Within r²SCAN, La5Th3Ge6 in Amm2 is found to have a volume of 28 Å³/atom.

SrCdB8O14 in No. 31 was studied in r²SCAN, where its volume equals 8 Å³/atom.

Within HSE, HfTi2O6 in Pnma is found to have a volume of 10 Å³/atom.

In3Sb2 in P-3m1 was studied in r2SCAN+rVV10, where its volume equals 28 Å³/atom.

Nb40W8Os16O in P-4m2 (no spin) was studied in r²SCAN, where its volume equals 17 Å³/atom.

GaTe in No. 164 was studied in r2SCAN+rVV10, where its volume equals 30 Å³/atom. Measurements on GaTe (C2/m) find a volume of 29.94 Å³/atom (diffraction).

Within r²SCAN, PbSnO3 in No. 46 is found to have a volume of 14 Å³/atom. As measured, PbSnO3 (Fd-3m) has a volume of 15.39 Å³/atom (diffraction).

Mn2Fe3 in No. 15 was studied in r²SCAN, where its volume equals 13 Å³/atom.

Within r²SCAN, SrMnGe in No. 129 is found to have a volume of 24 Å³/atom. Experiment gives SrMnGe (P4/nmm) a volume of 24.26 Å³/atom (diffraction).

Within vdW-DF-cx, Y2Sc2O4(OH)2Se in No. 65 is found to have a volume of 14 Å³/atom.

Within r2SCAN+rVV10, Na4Pd3Ge4 in No. 128 is found to have a volume of 19 Å³/atom.

Within HSE, Ce3N4 in I-43d is found to have a volume of 14 Å³/atom.

GdCu8Cd3GaGe3Te4Se12 in Pm was studied in r2SCAN+rVV10, where its volume equals 24 Å³/atom.

Within r2SCAN+rVV10, KMg2BiTe in No. 62 is found to have a volume of 33 Å³/atom.

Within r²SCAN, Sc2O3 in No. 60 is found to have a volume of 11 Å³/atom. As measured, Sc2O3 (Ia-3) has a volume of 11.92 Å³/atom (diffraction).

LaAu2Ge2 in No. 139 was studied in r²SCAN, where its volume equals 21 Å³/atom.

Within r2SCAN+rVV10, La7C36O6 in No. 162 is found to have a volume of 12 Å³/atom.

Within GGA-PBEsol, NaLa2Th2Os in No. 164 is found to have a volume of 33 Å³/atom.

Within r²SCAN, AgCdVO4 in Pnma is found to have a volume of 13 Å³/atom. In experiments on it, the volume is 13.29 Å³/atom (diffraction).

Within r2SCAN+rVV10, AcN in No. 225 is found to have a volume of 21 Å³/atom.

Within r²SCAN, NaHf3SnB5 in No. 164 is found to have a volume of 13 Å³/atom.

Within r²SCAN, Ti2NiCu3Al2 in No. 224 is found to have a volume of 13 Å³/atom.

Zr4Pb3CN in No. 186 was studied in r²SCAN, where its volume equals 21 Å³/atom.

Within r2SCANh, Ba2V2O7 in No. 12 is found to have a volume of 18 Å³/atom.